DFT results

We ran r2SCAN meta-GGA on HfZnSi2 in No. 51 and found that its volume is 17.0 Å³ per atom. In the lab, AgSbS2 (Cc) shows a volume of 23.17 Å³/atom (diffraction). We ran r2SCAN meta-GGA on silver antimony disulfide in No. 15 and found that its volume is 22.4 Å³ per atom.